[PBEsol+SOC] Fe₂Pd₂Al [R3̄m], on the lattice of Fe2Co2Al: magnetic moment = 0.99 μB per atom
[WC] La₃MoO₆ [R3̄] (remark: not the ground state): magnetic moment = 0.30 μB per atom
[DD-r2SCANH] MgZn2S2Te [Imm2], -0.8% uniaxial strain along [100]: calculated smallest direct gap = 2.678 eV
[r2SCAN] PbSb₂O₆ [C2/m]: bulk modulus = 93 GPa
[PET-MAD-S 1.6 (machine-learned potential)] Tl₂PdHgCl₆ [C2/m]: lowest optical phonon at the zone centre (negative if imaginary) = 30.88 cm⁻¹
[PBEsol] TiPdPb [F4̄3m]: hole mass (harmonic mean over directions) = 0.857 m_e, shear modulus (Hill average) = 41.49 GPa, Young's modulus (Hill average) = 111.7 GPa, elastic constant C11 = 165.6 GPa, elastic constant C12 = 98.69 GPa
[PBEsol] SrLaPt₂P₂ [P3̄m1]: lowest optical phonon at the zone centre (negative if imaginary) = 67.38 cm⁻¹, resistivity from phonons at 300 K (in the basal plane) = 14.09 μΩ cm, resistivity from phonons at 300 K (along c) = 524.1 μΩ cm, electron-phonon coupling constant λ = 0.273, electrons' mean free path at 300 K = 13.90 nm
[r2SCAN] Sr₂HfS₄ [Pbam]: lowest optical phonon at the zone centre (negative if imaginary) = 20.29 cm⁻¹, mean lattice thermal conductivity at 300 K = 2.360 W/(m K), mean lattice thermal conductivity at 300 K with a single isotope of each element = 2.367 W/(m K)
[PBEsol] MgGdCu₂ [Fm3̄m]: lowest optical phonon at the zone centre (negative if imaginary) = 77.93 cm⁻¹
[r2SCAN+SOC] TaNO [C2/m], -1.2% biaxial strain in the (100) plane: calculated smallest direct gap = 2.820 eV; vs observed: unstrained TaNO (C2/m): smallest direct gap 2.59 eV (powder, optical)
[DD-r2SCANH] CdZn3Se2Te2 [Pm], -2.4% biaxial strain in the (010) plane: calculated smallest direct gap = 1.820 eV
[SevenNet-l3i5 (machine-learned potential)] wurtz-stannite Cu₂CdSiSe₄, +3% uniaxial strain along [010], other dimensions held: energy relative to the unstrained cell = 5.009 meV/atom, uniaxial stress, positive in tension = 2.275 GPa
[HISS] Fe₄HfSi₃ [P4/mmm]: volume = 11.0 Å³ per atom
[PBEsol] Y₄AsBiSb₂ [Cmmm], -3.6% biaxial strain in the (001) plane: density of states within about 0.2 eV of the Fermi level = 0.165 states/eV per atom, energy relative to the unstrained cell = 31.76 meV/atom, mean in-plane stress, positive in tension = -5.377 GPa
[HSE06] Rb3KO2 [P-4m2]: volume = 25.1 Å³ per atom
[r2SCAN] α-Li₂O, -4.5% biaxial strain in the (110) plane: volume = 7.4 Å³ per atom; vs observed: unstrained Li2O (Fm-3m): volume 8.19 Å³/atom (diffraction)
[PET-OMAD-S (machine-learned potential)] Mg₄Zn₃O₇ [I4/mmm]: bulk modulus = 172 GPa
[HSE06] CsRbLi₂SnSe₄ [P2]: lowest optical phonon at the zone centre (negative if imaginary) = 24.53 cm⁻¹
[GFN1-xTB (tight binding)] SnSi6C [P3m1], at 5 GPa (remark: without LO-TO splitting): highest zone-center phonon = 532 cm⁻¹
[r2SCAN] InAuSb₂ [Cmmm]: calculated band gap = 0.00 eV
[MS2] TiTaSb [I4/mmm]: density of states within about 0.2 eV of the Fermi level = 0.604 states/eV per atom
[PBEsol] Zn4SSe2Te [C2/m]: formation energy = -0.37 eV per atom
[PBEsol] ordered Rb₀.₅Na₀.₅O₃ [C2/m]: volume = 15.1 Å³ per atom
[SevenNet-l3i5 (machine-learned potential)] GaAl₃BP₅ [R3m]: formation energy = -0.40 eV per atom
[r2SCAN] BaPtGa [P63/mmc]: volume = 26.8 Å³ per atom
[LDA] MnOsSi4 [P4/mmm]: density of states within about 0.4 eV of the Fermi level = 0.389 states/eV per atom
[PBEsol] In3SbTe2 [I4/mmm]: formation energy = -0.21 eV per atom
[PET-OMAD-S (machine-learned potential)] MgZn₅Te₆ [P3m1]: volume = 28.8 Å³ per atom
[rVV10] NbWS₂Te₂ [P3m1]: bulk modulus = 45 GPa
[r2SCAN] InNbO₄ [P2/c], at 4 GPa: volume = 11.8 Å³ per atom; vs observed: InNbO4 (P2/c) at ambient pressure: volume 11.96 Å³/atom (diffraction)
[r2SCAN] Ba3Sr2SnS6 [C2]: lowest optical phonon at the zone centre (negative if imaginary) = 23.38 cm⁻¹, mean electronic relative permittivity = 5.105, long-wavelength refractive index (mean over directions) = 2.260
[vdW-DF3-opt1] ZrPtGe₂ [P4/nmm], on the lattice of ZrCoGe2: density of states within about 0.2 eV of the Fermi level = 0.409 states/eV per atom